Simulation summary

* gamma-nickel: GGA-PBEsol C12 183.7 GPa, C44 154.5 GPa, maximum atom-resolved spin moment 0.659 Bohr magnetons, VRH Poisson's ratio 0.291, vL (polycrystal) 6.340 km s⁻¹, polycrystalline shear wave velocity 3.443 km s⁻¹; vs experimental value: C12 147.3 GPa (fcc), C44 124.7 GPa (cubic, single crystal, 298 K), ordered moment 0.6 μB (fcc, for Ni, 0 K, neutron diffraction), Poisson's ratio 0.3 (fcc), longitudinal speed of sound 6040 m/s (298 K), transverse speed of sound 3080 m/s (fcc)
* fcc cobalt: LDA C12 215.2 GPa, C44 172.8 GPa, maximum atom-resolved spin moment 1.630 Bohr magnetons, VRH Poisson's ratio 0.299, vL (polycrystal) 6.663 km s⁻¹, polycrystalline shear wave velocity 3.567 km s⁻¹; vs experimental value: C12 160 GPa (298 K), C44 92 GPa (298 K), Poisson's ratio 0.337 (β (fcc), 298 K); Co (P63/mmc): longitudinal speed of sound 5.73 km/s (polycrystal); Co (cubic close-packed (fcc), nanocrystalline, Fm-3m): ordered moment 1.8 μB (film, 21.6 nm, for Co, 300 K, SQUID magnetometry); Co (fcc + hcp): transverse speed of sound 2.98 km/s (polycrystal, cast, mixed 33% fcc and 67% hcp)
* bcc Fe (Im-3m): revPBE C12 130.4 GPa, C44 84.73 GPa, maximum atom-resolved spin moment 2.233 Bohr magnetons, VRH Poisson's ratio 0.312, vL (polycrystal) 5.758 km s⁻¹, polycrystalline shear wave velocity 3.010 km s⁻¹; vs experimental value: C12 146.5 GPa (bcc, extrapolated to 0 K), C44 116.5 GPa (single crystal, 298 K, adiabatic), ordered moment 2.175 μB (α, for Fe, 300 K, spin moment), Poisson's ratio 0.293 (293 K), longitudinal speed of sound 6 km/s, transverse speed of sound 3230 m/s (from measured elastic properties)